With rev-vdW-DF2, we obtain for a sheet of α-GeSe [Pnma] (1 layer) (remark: doubtful) an energy of cleavage of 0.5 J m⁻².

Calculations on Al2C4Mo3Ta3 [P3m1, #156] with MACE-MPA-0 (machine-learned potential) yield a compression modulus of 200 GPa.

Calculations on the (10-10) surface of O1-lithium titanium disulfide (t_film = 11.7 Å) with PBEsol yield a DOS within ~0.2 eV of EF of 0.361 states/eV per atom.

Calculations on a 2D form of gamma-gallium selenide [R3m, #160] (layer number N = 1) with r2SCAN+D3(BJ) yield a calculated lowest direct bandgap of 2.647 eV. As measured, GaSe (R3m) has a band gap of 2.3 eV (film, doped, 3 layers, 77 K, Scanning tunnelling spectroscopy).

Calculations on Sb_S (next to 2 Mo and 1 Re) in MoReS2Te2 [Imm2, #44] (Sb doping level: 6.25%) with r2SCAN yield an a-axis lattice constant of 7.042 Å, a cell length b of 7.363 Å, a unit cell dimension c of 10.33 Å, a mean distance between the dopant and its 3 nearest neighbours of 2.662 Å and a lattice volume change on a per-atom basis of 0.632 %.

Calculations on a 2D form of ordered W0.5Mo0.5S2 [Pmmn, #59] (layer number N = 1) with HSEsol yield an electron affinity χ of 3.9 eV.

Calculations on a 2D form of BiBr4O4Sb3 with PBEsol yield an ω_max(Γ) of the simulation cell of 527.1 cm^-1.

Calculations on the (100) surface of ZrO2 [P42/nmc] (3.6 Å film) with PBEsol yield a calculated lowest direct bandgap of 3.697 eV. Experiment gives ZrO2 (tetragonal, P42/nmc) a smallest direct gap of 5.87 eV (film, nanostructure, 5 nm layers in Al2O3 nanolaminate, Al2O3 absorption subtracted, optical transmission and reflection).

Calculations on Ga4P2NAs [Pm] with PBE yield a mass density of 4.725 g/cm^3, a mean nearest-neighbour distance of 2.201 Å, an a-axis lattice constant of 5.279 Å, a cell length b of 3.772 Å, a unit cell dimension c of 7.585 Å and a ∠(a, c) of the conventional cell of 90.06 °.

With PBEsol, we obtain for the (110) surface of zinc-blende CdTe [F-43m] (6.9 Å film) an ionization energy of 5.3 eV. Measurements on it find an ionisation energy of 5.78 eV ((110) face).

With PET-OMat-S (machine-learned potential), we obtain for ordered Ba2ZnAs0.5P0.5Bi [Cm, #8] a Hill-averaged shear modulus GH of 15.15 GPa, a Young's modulus (Voigt–Reuss–Hill average) of 38.99 GPa, an ω_max(Γ) of the simulation cell of 223.5 cm^-1, an energy of mixing ΔE_mix (reference states: Ba2ZnAsBi and Ba2ZnPBi, both in space group Ima2) of -0.575 meV atom⁻¹, a ν (Hill average) of 0.287 and a longitudinal sound velocity vl (polycrystalline) of 2.966 km/s.

Calculations on the (11-20) surface of Al3CuPt [P3m1, #156] (t_film = 4.2 Å) with PBE (remark: doubtful: it includes the strain energy of another functional's geometry) yield a surface energy per unit area of 1.2 J m⁻².

Calculations on the (100) surface of ordered Cd0.2Zn0.8Te [I-4m2, #119] (t_film = 4.4 Å) with PBEsol yield an ionization energy of 5.4 eV.

Calculations on the (11-20) surface of Zn2SeTe [R3m] (6.2 Å film) with HSE06@PBE yield a calculated electronic band gap of 2.4 eV. In experiments on bulk ZnSe0.5Te0.5 (alloy, F-43m), the band gap is 2.12 eV.

With PBEsol, we obtain for the (11-20) surface of SnSiC2 [R3m] (6.6 Å film) an electron affinity χ of 4.6 eV.

Calculations on the (11-20) surface of ordered CdSe0.5Te0.5 [P3m1, #156] (t_film = 6.6 Å) with LDA yield a mean nearest-neighbour distance of 2.610 Å, a vertical distance between the film's topmost and bottommost nuclei of 4.950 Å and a shortest interatomic distance of 2.542 Å.

Calculations on neutral Vac_Se in MoSSe [P-6m2, #187] (24-atom host supercell, chemical potentials taken from the elemental phases) with r2SCAN+D3(BJ) yield an energy of formation of 2.9 eV.

With PET-MAD-S 1.6 (machine-learned potential), we obtain for ordered Cs0.75K0.25Cl [Pm-3m, #221] a Hill-averaged shear modulus GH of 7.36 GPa, a Young's modulus (Voigt–Reuss–Hill average) of 18.97 GPa, an ω_max(Γ) of the simulation cell of 126.6 cm^-1, an energy of mixing ΔE_mix (reference states: KCl and CsCl, both in space group Fm-3m) of 32.63 meV atom⁻¹, a ν (Hill average) of 0.288 and a longitudinal sound velocity vl (polycrystalline) of 2.883 km/s.

Calculations on Ag4Bi3Li8Sb [P-43m, #215] with r2SCAN yield a ΔHf of -0.4 eV/atom.

With PBE0@PBE, we obtain for the (010) surface of SiGe2N4 [P21/m] (4.5 Å film) a calculated lowest direct bandgap of 2.597 eV.

With r2SCAN, we obtain for the (11-20) surface of ordered Ga0.2Al0.8Sb [R3m, #160] (t_film = 4.3 Å) an electron affinity χ of 3.7 eV.

With PBE+D3(BJ), we obtain for neutral Vac_W (next to 6 S) in tungsten sulfoselenide (WSeS) [P-3m1, #164] (36-atom host supercell, chemical potentials taken from the elemental phases) an energy of formation of 5.8 eV.

Calculations on Co2MnPd [P4mm, #99] with PBE yield a net magnetic moment μ of 1.8 Bohr magnetons per atom.

Calculations on Sn_Fe in rhombohedral bismuth ferrite (1-in-6 replacement) with PBE yield a substitution energy E_sub of -0.2 eV.